Simulation summary

Q: What does GGA-PBEsol give for indium on the germanium site (In_Ge) (site 1 of 2) in HfZrGe2O8 (I-4m2) (site fraction 1/6)?
A: The computed maximum gap around the Fermi energy is 3.680 eV and the computed gap between the highest occupied and lowest unoccupied levels is 0.000 eV.

Task: estimate the LDA result for rhombohedral BiFeO3 (R3c).
Answer: computed maximum gap around the Fermi energy 1.111 eV and computed gap between the highest occupied and lowest unoccupied levels 1.111 eV

Task: estimate the PBE0 result for MnNiF4 (Cmmm) (remark: doubtful).
Answer: computed maximum gap around the Fermi energy 4.982 eV

Q: What does HSE06+D3(BJ)-ATM give for cadmium on the calcium site (Cd_Ca) in CsCaCl3 (Cmmm) (1 in every 6, with -1.5% equibiaxial strain parallel to (110) in the ordered crystal's frame)?
A: The computed maximum gap around the Fermi energy is 5.786 eV and the computed gap between the highest occupied and lowest unoccupied levels is 5.786 eV.

Q: What does HSE06@PBE give for selenium on the sulfur site (Se_S) (next to 3 Sn) in ZrSn3S8 (R-3m) (site fraction 1/16)?
A: The computed maximum gap around the Fermi energy is 1.396 eV and the computed gap between the highest occupied and lowest unoccupied levels is 1.396 eV.

Q: What does HSE06@PBE give for tellurium on the selenium site (Te_Se) (site 1 of 3) in Hf2SSe3 (Pm) (site fraction 1/12)?
A: The computed maximum gap around the Fermi energy is 1.168 eV and the computed gap between the highest occupied and lowest unoccupied levels is 1.168 eV.
Experimentally, undoped Hf2SSe3 (alloy, P-3m1) has a band gap of 1.35 eV (300 K, optical absorption edge).

Task: estimate the HSE06@PBE result for AlB3N4 (Pm).
Answer: computed maximum gap around the Fermi energy 4.249 eV and computed gap between the highest occupied and lowest unoccupied levels 4.249 eV

Q: What does HSEsol give for B substituting for Ge (site 3 of 4) in Ge4SSe3 (Pm) (1 in 16) (remark: doubtful)?
A: The computed maximum gap around the Fermi energy is 0.598 eV.
Measurements on GeS0.25Se0.75 (alloy, Pnma) find a band gap of 1.27 eV (nanostructure, diffuse reflectance).

Task: estimate the RPBE result for TiPN3 (C2/c).
Answer: computed maximum gap around the Fermi energy 0.586 eV and computed gap between the highest occupied and lowest unoccupied levels 0.586 eV

Task: estimate the r2SCAN+D3(BJ) result for a neutral As vacancy in Al2PAs (R3m) (under +4.5% of biaxial strain in the (0001) plane ({111} on the underlying cubic axes), 28-atom cell).
Answer: computed maximum gap around the Fermi energy 1.249 eV and computed gap between the highest occupied and lowest unoccupied levels 0.000 eV

Task: estimate the PBEsol+D3(BJ) result for CdInAlO4 (Cm) (with -1.6% equibiaxial strain parallel to (11-20) in the ordered crystal's frame).
Answer: computed maximum gap around the Fermi energy 1.060 eV and computed gap between the highest occupied and lowest unoccupied levels 1.060 eV

Q: What does WC give for carbon on the nitrogen site (C_N) (site 4 of 4) in MgZnSi2N4 (P21) (6.25% C-doped)?
A: The computed maximum gap around the Fermi energy is 2.377 eV and the computed gap between the highest occupied and lowest unoccupied levels is 0.652 eV.

Q: What does HSE03 give for RbAu (Pm-3m)?
A: The computed maximum gap around the Fermi energy is 0.239 eV and the computed gap between the highest occupied and lowest unoccupied levels is 0.239 eV.

Q: What does r2SCAN+D3(BJ) give for arsenic on the carbon site (As_C) in zinc-blende GeC (site fraction 1/16)?
A: The computed maximum gap around the Fermi energy is 1.204 eV and the computed gap between the highest occupied and lowest unoccupied levels is 0.000 eV.

Q: What does PBE0 give for HfTiS4 (P-3m1)?
A: The computed maximum gap around the Fermi energy is 1.555 eV and the computed gap between the highest occupied and lowest unoccupied levels is 1.555 eV.

Q: What does HSE06@PBE give for a neutral oxygen vacancy (V_O) (site 2 of 2) in SiO2 (Fddd) (36-atom supercell)?
A: The computed maximum gap around the Fermi energy is 6.704 eV and the computed gap between the highest occupied and lowest unoccupied levels is 6.704 eV.
When undoped SiO2 (phase not stated) is measured, the band gap is 9.0 eV (300 K).